Calculated properties

r2SCAN gives Ni2Co2RuSi10 (space group R3m) (uniaxial strain ε = +1.2% along [0001]) an average volume per atom of 13.2 Å³/atom.
PET-OMat-S (machine-learned potential) predicts that Bi3Ca7O2 (space group I4/mmm) (under biaxial strain of +2.4% in the (001) plane) has an average volume per atom of 26.4 Å³/atom.
PET-OMat-S (machine-learned potential) gives Ga3K2 (space group I4/mmm) an average volume per atom of 28.8 Å³/atom.
r2SCAN predicts that Bi2TaYO8 (space group Imm2) has an average volume per atom of 14.1 Å³/atom.
HSE06 gives Ti6Ga2O (space group Fm-3m) an average volume per atom of 14.6 Å³/atom.
r2SCAN gives RhV (space group P4/mmm) (external pressure of 6 GPa) an average volume per atom of 13.1 Å³/atom. When RhV (P4/mmm) at ambient pressure is measured, the volume is 13.58 Å³/atom (diffraction).
r²SCAN+rVV10 predicts that HfZrSnTe6 (space group P3m1) (+1.6% biaxial strain in the (11-20) plane) has an average volume per atom of 32.6 Å³/atom.
r2SCAN gives Ga4RhLaSi2 (space group P4/mmm) an average volume per atom of 18.3 Å³/atom.
rigid-ion Morse (force field) gives TiSi3O8 (space group P2/m) (under biaxial strain of +0.5% in the (001) plane) an average volume per atom of 8.9 Å³/atom.
MACE-MPA-0 (machine-learned potential) predicts that Ru2YGeP (space group I4mm) has an average volume per atom of 16.8 Å³/atom.
SevenNet-l3i5 (machine-learned potential) gives Na2LiF4 (space group Fd-3m) an average volume per atom of 13.5 Å³/atom.
PET-MAD-S 1.6 (machine-learned potential) gives Pb2Ir (space group Fm-3m) an average volume per atom of 24.4 Å³/atom.
PBEsol gives Nb2WCo4Ni (space group Pmmm) an average volume per atom of 12.4 Å³/atom.
r2SCAN predicts that GaY3O6 (space group Cmc21) (external pressure of 10 GPa) has an average volume per atom of 12.5 Å³/atom.
r²SCAN+D3(BJ) gives chlorothiazide (C7H6ClN3O4S2) (space group P1) (remark: doubtful: the cell isn't fully relaxed) an average volume per atom of 11.2 Å³/atom. In the lab, C7H6ClN3O4S2 (P1) shows a volume of 11.34 Å³/atom (130 K, diffraction).
PET-OMAD-S (machine-learned potential) predicts that ilmenite-type MgGeO3 (uniaxial strain ε = -0.5% along [1-100]) has an average volume per atom of 9.8 Å³/atom. As measured, unstrained MgGeO3 (R-3) has a volume of 9.67 Å³/atom (diffraction).